Computed values

Formula, Space group, System, Functional, Remark, Result, experiment
(100)-oriented orthorhombic Cd5S4Se surface, #44, 4.2-Å-thick slab, r²SCAN, -, ionization energy 6.2 eV, -
monoclinic CoPdSi2 (cobalt palladium silicide), #4, -, GGA-PBE, doubtful: it includes the strain energy of another functional's geometry, heat of formation -0.4 eV per atom, -
orthorhombic InGaP2 (indium gallium phosphide), #38, -, r²SCAN, -, theoretical density 4.474 g/cm3; average nearest-neighbor distance 2.417 Å; cell length a 4.006 Å; unit cell dimension b 16.06 Å; c 11.38 Å; mean interatomic distance between phosphorus and its 4 nearest neighbouring atoms 2.461 Å, -
cubic LiAg7 intermetallic, #225, "substitutional Cu on the Ag site (Cu_Ag) (next to 12 Ag), 1-in-28 replacement", LDA, -, cell length a 7.928 Å; mean dopant–neighbour distance over the 12 closest atoms 2.765 Å; volumetric strain based on volume per atom -1.118 %, -
tetragonal NdAu2Si2 (neodymium gold silicide), #139, "(100)-oriented surface, 4.3-Å-thick slab", MACE-MPA-0 (machine-learned potential), not the ground state, surface energy per unit area 0.9 J/m², -
trigonal SnGeSe4, #164, "substitutional Bi on the Sn site (Bi_Sn), 1-in-4 replacement", PBE+D3(BJ), -, substitution energy 1.0 eV, -
(111)-oriented W surface, -, 4.6-Å-thick slab, LDA, doubtful, electronic DOS in a window of about ±0.2 eV centered on the Fermi energy 0.599 states/eV per atom, -
bixbyite Y2O3, -, -, GGA-PBE, -, cell length a 10.63 Å, a = 10.6 Å
trigonal RuCo2 intermetallic, #164, "(0001)-oriented surface, 6.1-Å-thick slab", GGA-PBEsol, not the ground state, work function 5.0 eV, -
FeAsS, P21/c, "Sn substituting for As, 1 in 12", r²SCAN, -, maximum atom-resolved spin moment 0.843 μ_B, -
tetragonal ZrSeF2, #123, -, GGA-PBEsol, -, cell length a 4.154 Å; c 5.101 Å, -
MnAlO3, P-1, -, HSE, -, calculated largest gap near E_F 3.412 eV; calculated HOMO-LUMO energy gap ΔE_HL 3.412 eV; maximum atom-resolved spin moment 3.254 μ_B, -
γ-InSe, -, "atomically thin sheet, number of layers: 1", r2SCAN+D3(BJ), -, calculated E_gap 2.0 eV, "InSe (gamma, layered, R3m): optical gap = 1.9 eV (few layers, 2 layers, photoluminescence)"
tetragonal AgAl intermetallic, #141, "(001)-oriented surface, 10.5-Å-thick slab", GGA-PBE, -, work function 4.5 eV, -
SrTiO3, R3m, -, GGA-PBEsol, -, highest Γ-point phonon frequency of the simulation cell 831.3 cm⁻¹, -
trigonal AuCuSnBi intermetallic, #156, -, GGA-PBEsol, doubtful: it includes the strain energy of another functional's geometry, heat of formation -0.1 eV per atom, -